r2SCAN+rVV10 predicts that Pt3CrSe8 (C2/m) has a cell volume per atom of 20.8 A^3/atom.

r2SCAN meta-GGA gives Rh3VAs4 (Pm) a formation energy of -0.54 eV atom⁻¹.

r2SCAN meta-GGA predicts that MnCo7 (P-6m2) (remark: doubtful: the result may have an error that comes from the set-up or the analysis) has an elastic stiffness c11 of 148.8 GPa, an elastic stiffness c12 of 337.4 GPa and an elastic stiffness c44 of 45.92 GPa.

PET-OMAD-S (machine-learned potential) gives YSiGe (P63/mmc) a frequency of the lowest Γ-point optical mode (negative values denote imaginary frequencies) of 84.67 cm-1.

PET-MAD-S 1.6 (machine-learned potential) gives IrTaTi2 (P4/mmm) (remark: without LO-TO splitting) a highest-frequency Γ mode without LO–TO splitting of 286 cm-1.

HSE06 hybrid DFT predicts that rutile SnO2 (P42/mnm) has a computed min. direct gap of 2.792 eV. In experiments on it, the band gap is 3.5 eV (approximate).

MACE-MPA-0 (machine-learned potential) predicts that Pb5Se5O (C2/m) has a modulus of rigidity (Hill average) of 10.11 GPa, an E_Hill of 27.08 GPa, a Voigt-Reuss-Hill Poisson ratio ν_VRH of 0.340, a polycrystalline longitudinal sound velocity of 2.348 km/s, an isotropic aggregate VS of 1.157 km/s and a Debye temperature ΘD from the average sound velocity of 126.0 K.

DFT (PBEsol) predicts that In2Al4N3As3 (P3m1) has a formation energy of -0.29 eV atom⁻¹.

vdW-DF-cx gives Mn5Si2Al (I4/mmm) a mean density of states in a window of roughly ±0.2 eV centred on EF of 1.193 states/eV per atom, a near-EF spin polarization of 1.20 % and a max. atomic spin moment ms of 1.521 Bohr magnetons.

r2SCANh predicts that GeSe2 (I-42d) (at 2 GPa) has a computed min. direct gap of 2.762 eV. As measured, GeSe2 (P21/c) at ambient pressure has a band gap of 2.5 eV (crystalline).

DFT (PBEsol) predicts that PbNaSb (P63mc) has a formation energy of -0.18 eV atom⁻¹.

PET-OMat-S (machine-learned potential) predicts that ZrFe4Hf (F-43m) has a bulk modulus B0 of 117 GPa.

Stillinger-Weber (force field) gives Hg4Zn3Se2Te5 (R3m) (remark: without LO-TO splitting) a highest-frequency Γ mode without LO–TO splitting of 291 cm-1.

r2SCAN+rVV10 gives TiZrSe3Te (Cm) (under biaxial strain of -3% in the (100) plane, other dimensions fixed) a mean density of states in a window of roughly ±0.2 eV centred on EF of 0.210 states/eV per atom, a strain energy of 19.41 meV/atom and an average of the two in-plane principal stresses (tension taken as positive) of -4.127 GPa.

TPSS gives antiperovskite Sr3SnO (Pm-3m) (-2% biaxial strain in the (001) plane) a strain energy of 7.335 meV/atom and an average of the two in-plane principal stresses (tension taken as positive) of -2.220 GPa.

BEEF-vdW predicts that CrMo2Si6 (C222) has a cell volume per atom of 13.0 A^3/atom.

DFT (PBEsol) predicts that Mn2FePb (P4/mmm) (remark: doubtful) has a density of 10.62 g/cm³, an a-axis lattice constant of 3.973 Å, a lattice parameter c of 3.696 Å and an average nearest-neighbor distance at the 12-coordinate Pb site of 2.745 Å.

PET-OMat-S+D3(BJ) (machine-learned potential) gives C2H6Zn (P21/c) a frequency of the lowest Γ-point optical mode (negative values denote imaginary frequencies) of 59.41 cm-1.

r2SCAN meta-GGA predicts that Pd3Ir2Co (R32) has a magnetic moment of 0.70 μ_B/atom.

r2SCAN meta-GGA gives TiSrN2O8 (C2/c) ((100)-plane biaxial strain: -2.4%) a maximum first-shell bond length around strontium of 2.751 Å and an ε⊥ (normal to the (100) plane) of 2.034 %.

DFT (PBEsol) predicts that Sn3Au3CuIn2 (P3m1) has a cell volume per atom of 22.5 A^3/atom.

r2SCAN meta-GGA gives U2O2Cl5 (Cmmm) a max. atomic spin moment ms of 1.231 Bohr magnetons.

MS0 predicts that NiFe3 (R-3m) has a formation energy of -0.03 eV atom⁻¹.

HSE06 hybrid DFT gives Zn4BeMgS6 (Cm) (+1% strain applied along the [100] axis) a cell volume per atom of 19.4 A^3/atom.

r2SCAN meta-GGA gives Zr5Ge3 (P63/mcm) ((0001)-plane biaxial strain: +2%) a cell volume per atom of 20.5 A^3/atom.

MACE-MPA-0 (machine-learned potential) gives CaGaNO (Pca21) a frequency of the lowest Γ-point optical mode (negative values denote imaginary frequencies) of 92.96 cm-1.

HSE06 hybrid DFT predicts that Zn3SrBa3Br14 (P31m) has a computed bandgap energy of 4.08 eV.

DFT-LDA gives AlPO4 (P21) a cell volume per atom of 14.3 A^3/atom. As measured, AlPO4 (P3121) has a volume of 12.86 Å³/atom (diffraction).

r2SCAN meta-GGA gives NiK3O2 (P42/mnm) a max. atomic spin moment ms of 0.855 Bohr magnetons.

r2SCAN meta-GGA predicts that InYSr2Te4 (P2/m) (remark: doubtful: the gap is so narrow that the bands may be crossed or inverted) has a computed min. direct gap of 0.659 eV.

DFT (PBEsol) predicts that CsGeH (P21/m) has a density of 4.262 g/cm³, a mean nearest-neighbor separation of 2.021 Å, an a-axis lattice constant of 5.380 Å, a unit cell dimension b of 4.211 Å, a lattice parameter c of 7.525 Å and a β (conventional cell) of 109.3 deg.

r2SCAN meta-GGA predicts that LaCoSiP (P4/nmm) (on the lattice of LaIrSiP) has a mean nearest-neighbor separation of 2.472 Å and an average nearest-neighbor distance at the 4-coordinate Co site of 2.302 Å.